Compound	Space group	Case	Theory	Atomic volume [Å³ per atom]	experiment
TiOS	Cmmm, orthorhombic	-	PBE	14	-
Li2SO3	Cc, monoclinic	-	LDA	10	-
NiAs-type PtSb	P63/mmc	-	PBE	21	volume 20.20 Å³/atom (diffraction)
BaSrZr2O6	P4/mmm	-	PBEsol	14	-
InGa2AsSb2	Cm, monoclinic	uniaxial strain ∥ [100]: +1.6%	PBEsol	29	-
Li8HfO6	R-3	at 6 GPa	PET-MAD-S 1.6 (machine-learned potential)	8	-
strontium aluminum tantalate (Sr2AlTaO6)	P4/mmm, tetragonal	ε_biax = +1% in the (001) plane	PBEsol	12	-
HfZr2N3	P-3m1, trigonal	uniaxial strain ∥ [11-20]: -1.2%	PET-OMAD-S (machine-learned potential)	12	-